Calculated properties

Compound & Symmetry & Case & measured & Theory & V/N [Å3/atom] \\
\hline
Ge3Si2C & I-4m2, tetragonal & under biaxial strain of +1% in the (001) plane & - & DFT-r2SCAN & 18.2 \\
ordered Cd0.5Hg0.5Se0.5Te0.5 & Pm, monoclinic & - & - & Stillinger-Weber (force field) & 30.8 \\
Hf2MnAu & P4/mmm & - & - & HSE12s & 17.8 \\
ordered PbS0.5Se0.25Te0.25 & P4mm, tetragonal & - & - & PET-MAD-S 1.6 (machine-learned potential) & 29.9 \\
Mg5ZnO6 & P-4m2 & - & - & rigid-ion Morse (force field) & 14.9 \\
zinc-blende ZnSe & F-43m & - & volume = 22.55 Å³/atom (diffraction) & DFT-PBEsol & 22.4 \\
Mn2AlGe & I4mm & +2% uniaxial strain along [110] & - & DFT-r2SCAN & 13.5 \\
Ga2Te5 & I4/m, tetragonal & - & - & DFT (LDA) & 29.2 \\
GaTa3 & Pmmn, orthorhombic & - & - & DFT-HSE06 & 17.3 \\
Ru6ZrSi4 & P-6m2, hexagonal & - & - & MACE-MPA-0 (machine-learned potential) & 14.3 \\
ScNbGa & P4/nmm & - & - & DFT-HSE06 & 19.4 \\
Ga2SrBa2AsP3 & Cm, monoclinic & - & - & DFT-PBEsol & 25.6 \\
Mo5Nb3 & Cmmm, orthorhombic & - & - & DFT-r2SCAN & 16.4 \\
SnLiCsBr4Cl2 & C2, monoclinic & under biaxial strain of -2% in the (001) plane & - & DFT-r2SCAN & 35.2 \\
SnSi6C & P3m1 & at 10 GPa & - & DFT (LDA) & 17.0 \\
Sr2CaS3 & P-3m1 & - & - & DFT-PBEsol & 25.2 \\
Al4PdSi & I41/amd, tetragonal & - & - & SevenNet-0 (machine-learned potential) & 17.8 \\
ordered Ge0.5Si2.5C & Amm2, orthorhombic & - & - & mBEEF & 15.0 \\
TlMgLiF4 & I4mm, tetragonal & - & - & SevenNet-l3i5 (machine-learned potential) & 16.1 \\
ordered Ta2W0.5Mo0.5Cu & Amm2, orthorhombic & - & - & DFT-PBEsol & 15.6 \\
BeCd3Te4 & P-43m & - & - & Hartree-Fock+SOC & 34.4 \\
K2Te & Fm-3m & +3% uniaxial strain along [001] & unstrained K2Te (Fm-3m): volume = 46.50 Å³/atom (diffraction) & PET-MAD-S 1.6 (machine-learned potential) & 45.8 \\
ordered Ga0.5Al0.5As & R3m, rhombohedral & - & - & r2SCAN+rVV10+SOC & 22.6 \\
Sr4Mg4SiGe3 & Pm & - & - & DFT-HSE06 & 25.7 \\